According to r2SCAN+rVV10, a (0001)-oriented surface of Cd1 O8 Tc2 [P3̄m1, trigonal] has a semilocal electron affinity of 5.45 eV and a semilocal ionisation energy of 9.11 eV.
At the HSE06+D3 level, P1 Pt1 S1 [Pbcn, orthorhombic] (remark: with spin-orbit coupling) shows an energy above competing phases of 33 meV/atom.
According to r2SCAN+U, Cu8 Ir8 Mg1 O48 Sr15 [P1, triclinic] has a density of 7.01 g/cm³ and an energy above competing phases of 28 meV/atom.
At the DFT (r2SCAN) level, Al6 Cr1 Hf1 [P4/mmm, tetragonal] shows an energy of formation of -0.30 eV per atom.
At the hybrid DFT (HSE06) level, TmAuMo2O8 [Pmmn] shows an energy of formation of -2.08 eV per atom.
At the a search for surface states (r2SCAN+rVV10) level, Cu2 Ga2 Se1 Te3 [C2, monoclinic] (remark: may differ on a face or cut of like energy) shows a computed reach of empty surface states into the gap of 0.00 eV, a computed reach of filled surface states into the gap of 0.00 eV and a computed part of the gap that surface states fill of 0.00 eV.
At the BEEF-vdW, on RPBE's structures level, a (111)-oriented surface of Li2 Ni1 Si1 [F4̄3m, cubic] shows an adsorption energy of H by BEEF-vdW of -0.26 eV, an adsorption energy of CO by BEEF-vdW of -1.41 eV and an adsorption energy of H less that of CO by BEEF-vdW of 1.16 eV.
According to DFT (r2SCAN), a (130)-oriented surface of Cd1 O1 Zr3 [Cmcm, orthorhombic] has an adsorption energy of H by r2SCAN of -1.20 eV.
At the DFT (r2SCAN) level, Ga1 Nb5 Si2 [I4/mcm, tetragonal] shows a shear modulus of 127 GPa and a Young's modulus of 314 GPa.
According to DFT (r2SCAN), Ho4Ni10In21 [C2/m] (remark: 4f levels left out) has a computed band gap of 0.00 eV.
Experiment gives TaC (Fm-3m) a density of 14.3 g/cm³ (298 K) and a cohesive energy of 8.46 eV per atom (NaCl type). At the DFT (r2SCAN) level, rock-salt TaC shows a density of 14.43 g/cm³, a cohesive energy of 8.43 eV/atom and a states at Fermi level of 0.304 per eV per atom.
In experiments on Na2Cu4S3 (C2/m), the volume is 16.50 Å³/atom (diffraction). At the DFT (r2SCAN) level, Na2Cu4S3 [C2/m] shows a volume of 16.3 Å³ per atom.
According to DFT (r2SCAN), a (001)-oriented surface of Fe1 Mn2 Sn3 [Cmmm, orthorhombic] has a surface energy of 0.91 J/m².
At the r2SCAN+rVV10 level, C₄H₁₀ONBr [P2₁/c, monoclinic] shows a depth of the self-trapped hole's level of 1.99 eV and a hole self-trapping energy of 0.757 eV.
At the DFT (r2SCAN) level, Hg1 Pd5 Sb1 [P4/mmm, tetragonal] shows a density of 11.64 g/cm³, an energy above competing phases of 9 meV/atom, a cohesive energy of 3.68 eV/atom and a states at Fermi level of 0.32 per eV per atom.
According to hybrid DFT (HSE06), In1 Mo4 O6 [P4/mbm, tetragonal] has a largest atomic moment of 0.27 μB and a magnetisation of 0.09 T.
At the r2SCAN+rVV10 level, a (112)-oriented surface of Br1 Cu2 Se1 [I4̄2d, tetragonal] shows a surface energy of 0.40 J/m².
At the DFT (r2SCAN) level, Sr4IrZn3 [Pm] shows a density of 5.19 g/cm³, an energy above competing phases of 15 meV/atom, a cohesive energy of 2.60 eV/atom and a states at Fermi level of 0.57 per eV per atom.
At the hybrid DFT (HSE06) level, La3 O6 Sc1 [R3̄, rhombohedral] shows a computed least direct gap of 5.63 eV, a density of 5.64 g/cm³ and an energy above competing phases of 32 meV/atom.
At the DFT (r2SCAN) level, As1 Cu1 Si1 Zr1 [P4/nmm, tetragonal] shows a volume of 16.2 Å³ per atom.
According to r2SCAN+U, Mn1 O5 V2 [Cmcm, orthorhombic] has a density of 3.73 g/cm³ and an energy above competing phases of 15 meV/atom.
At the the study of a defect (r2SCAN+rVV10, against HSE06's band edges) level, substitutional Lu on the Sr site in Bi2 O1 Sr4 [I4mm, tetragonal] shows a defect's formation energy in mid-gap, under the growth that favours it of 0.35 eV and a defect's formation energy in mid-gap on its cheapest site, under the growth that favours it of 0.35 eV.
According to DFT (r2SCAN), BaPdGe2 [Cmcm] has a shear modulus of 30 GPa and a Young's modulus of 79 GPa.
According to DFT-PBEsol, a (111)-oriented surface of Th2 Tl1 [I4/mcm, tetragonal] has a surface energy of 1.19 J/m².